First-principles data

hexagonal ZrTiVN (P-6m2) by GGA-PBEsol -> a-axis length 3.009 Å, c-axis lattice parameter 14.22 Å, calculated density 6.075 g/cm³, average distance from each atom to its closest neighbor 2.317 Å, minimum first-shell coordination distance d_min of Zr 2.237 Å, distance from zirconium to the furthest atom in its first coordination sphere 2.237 Å
monoclinic HfTa2Mo3C6 (Pm) by GGA-PBEsol -> a-axis length 5.409 Å, b 3.118 Å, c-axis lattice parameter 7.650 Å, calculated density 11.59 g/cm³, average distance from each atom to its closest neighbor 2.168 Å, lattice angle β of the conventional cell 90.43 deg
GdSmB12 (P4/mmm) by PBE+U -> a-axis length 5.818 Å, c-axis lattice parameter 4.114 Å
NaLiCr3O7 (Pm) by PBE+U -> a-axis length 8.343 Å, b 3.870 Å, c-axis lattice parameter 8.991 Å, lattice angle β of the conventional cell 102.1 deg
BaV4Ag3O12 (Im-3) by PBE+U -> a-axis length 7.671 Å
C15 TaV2 (Fd-3m) by GGA-PBE -> a-axis length 7.132 Å, calculated density 10.36 g/cm³, average distance from each atom to its closest neighbor 2.667 Å; vs lab value: a = 7.16 Å (diffraction)
In3Ga2P5 (I-4m2) by GGA-PBE -> a-axis length 4.078 Å, c-axis lattice parameter 29.01 Å, calculated density 4.398 g/cm³, average distance from each atom to its closest neighbor 2.489 Å, minimum first-shell coordination distance d_min of P 2.423 Å, distance from phosphorus to the furthest atom in its first coordination sphere 2.560 Å
As2OTe2 (P4/nmm) by PBE+D3(BJ) -> a-axis length 3.869 Å, c-axis lattice parameter 14.63 Å, calculated density 6.387 g/cm³, average distance from each atom to its closest neighbor 2.490 Å, minimum first-shell coordination distance d_min of O 2.214 Å, distance from oxygen to the furthest atom in its first coordination sphere 2.214 Å
orthorhombic Pt2Ge3 (Pnma), +1.6% uniaxial strain along [001] by r2SCAN meta-GGA -> a-axis length 16.32 Å, b 3.436 Å, c-axis lattice parameter 6.305 Å, calculated density 11.42 g/cm³, average distance from each atom to its closest neighbor 2.509 Å, minimum first-shell coordination distance d_min of Ge 2.497 Å
VMoSe3S (P3m1), at 1 GPa by PBE+D3(BJ) -> a-axis length 3.234 Å, c-axis lattice parameter 12.22 Å, calculated density 6.242 g/cm³, average distance from each atom to its closest neighbor 2.453 Å, minimum first-shell coordination distance d_min of V 2.460 Å, distance from vanadium to the furthest atom in its first coordination sphere 2.464 Å
ScInN2 (R-3m), +2% biaxial strain in the (11-20) plane by GGA-PBEsol -> a-axis length 3.289 Å, c-axis lattice parameter 15.86 Å, calculated density 6.393 g/cm³, average distance from each atom to its closest neighbor 2.271 Å, minimum first-shell coordination distance d_min of Sc 2.251 Å, distance from scandium to the furthest atom in its first coordination sphere 2.285 Å
orthorhombic Hg2CrGe2 (Imm2) by GGA-PBEsol -> a-axis length 4.591 Å, b 6.075 Å, c-axis lattice parameter 7.624 Å, calculated density 9.348 g/cm³, average distance from each atom to its closest neighbor 2.645 Å
hexagonal CeNiAs (P6_3/mmc) by GGA-PBEsol -> a-axis length 4.042 Å, c-axis lattice parameter 7.857 Å, calculated density 8.177 g/cm³, average distance from each atom to its closest neighbor 2.573 Å
hexagonal Ca2Sc2CAs2 (P-6m2), +1.2% uniaxial strain along [0001] by GGA-PBEsol -> a-axis length 3.947 Å, c-axis lattice parameter 11.81 Å, calculated density 3.459 g/cm³, average distance from each atom to its closest neighbor 2.574 Å, minimum first-shell coordination distance d_min of C 2.279 Å, distance from carbon to the furthest atom in its first coordination sphere 2.553 Å
orthorhombic Sr2Mn2O5 (Pbam), -1.5% biaxial strain in the (010) plane by r2SCAN meta-GGA (remark: not the ground state) -> a-axis length 5.446 Å, b 11.01 Å, c-axis lattice parameter 3.749 Å, calculated density 5.395 g/cm³, average distance from each atom to its closest neighbor 2.058 Å, minimum first-shell coordination distance d_min of O 1.888 Å; vs lab value: Sr2Mn2O5 (Pbam): a = 5.523, b = 10.761, c = 3.811 Å (diffraction, on the paper's own axes)
orthorhombic RuGe2 (Cmce), +1% biaxial strain in the (001) plane by r2SCAN meta-GGA -> a-axis length 11.94 Å, b 5.782 Å, c-axis lattice parameter 5.653 Å, calculated density 8.385 g/cm³, average distance from each atom to its closest neighbor 2.534 Å, minimum first-shell coordination distance d_min of Ge 2.471 Å